Calculated properties

With r2SCAN+U, we obtain for RbFeTi3O8 (space group Cm) a computed minimum direct energy gap of 2.73 eV.
With r²SCAN, we obtain for cubic perovskite CsMnF₃ a computed minimum direct energy gap of 4.45 eV.
With HSE, we obtain for Tl4BaSCl4 (space group I4/m) a computed minimum direct energy gap of 3.31 eV.
With HSE, we obtain for RbNaO (space group P4/nmm, tetragonal) a computed minimum direct energy gap of 3.94 eV.
Calculations on CsTaB2O6 (space group Amm2) with HSE yield a computed minimum direct energy gap of 5.25 eV.
Calculations on SrBeI4 (space group P4/nbm) with HSE yield a computed minimum direct energy gap of 4.26 eV.
With HSEsol, we obtain for cubic Cs₃Sb a computed minimum direct energy gap of 1.69 eV, a computed E_gap with SO coupling of 1.31 eV, a crystallographic density D_x of 4.67 g/cm3 and an E_hull (compound itself excluded from the hull) of 9 meV atom⁻¹. In the lab, it shows a band gap of 1.6 eV (DO3) and a density of 4.4 g/cm³ (cubic). In the lab, Cs3Sb (alloy, Fd-3m) shows a band gap of 1.6 eV (300 K).
Calculations on Ba₃Fe₄MoO₁₂ (space group R3, rhombohedral) with r2SCAN+U yield a computed minimum direct energy gap of 2.28 eV.
Calculations on TlAgCd2Se4 (space group I-4) with HSE yield a computed minimum direct energy gap of 0.59 eV.
Calculations on KY₂CuSe₄ (space group Cmcm, orthorhombic) with HSE yield a computed minimum direct energy gap of 1.92 eV.
Calculations on CuZn₂InS₄ (space group P4̄m2, tetragonal) with HSE yield a computed minimum direct energy gap of 0.69 eV and a crystallographic density D_x of 4.29 g/cm3.
With r2SCANh, we obtain for Pb₂ZnWO₆ (space group C2, monoclinic) a computed minimum direct energy gap of 3.97 eV and a crystallographic density D_x of 9.12 g/cm3.
Calculations on BeH(BH₄) (space group I2₁2₁2₁, orthorhombic) with HSE yield a computed minimum direct energy gap of 7.02 eV.
With HSE, we obtain for β-OsP₄ a computed minimum direct energy gap of 2.22 eV. In the lab, it shows a band gap of 0.6 eV (h, triclinic, powder, 450 to 500 K, thermal gap, twice the resistivity activation energy, resistivity vs temperature).
Calculations on TaNSe (space group P2₁3, cubic) with HSE yield a computed minimum direct energy gap of 2.67 eV.
Calculations on ferroelectric KH₂PO₄ with HSE yield a computed minimum direct energy gap of 7.42 eV. Measurements on KH2PO4 (I-42d) find a band gap of 6.95 eV (298 K).